K3UF7 (I41/a): calculated and measured properties

Volume. Calculations give 17.46 Å³/atom with r²SCAN+U. In the lab it is 17.72 Å³/atom (diffraction).